How well do first-principles methods describe UOs2 (Fd-3m)?

Density. Calculations give 19.24 g/cm³ with DFT (PBE), 19.3 g/cm³ with DFT (r2SCAN) and 19.96 g/cm³ with DFT (PBEsol). Experiment gives 19.42 g/cm³ (MgCu2 type (C15), 297 K, X-ray powder diffraction).

Volume. Calculations give 17.74 Å³/atom with DFT (r2SCAN), 17.79 Å³/atom with DFT (PBE), 17.15 Å³/atom with DFT (PBEsol), 17.15 Å³/atom with PBEsol+U and 17.87 Å³/atom with PET-OMat-S (machine-learned potential). In the lab it is 17.68 Å³/atom (diffraction).

Lattice constant a. Calculations give 7.439 Å with DFT (PBEsol). Measurements give 7.509 Å (MgCu2 type).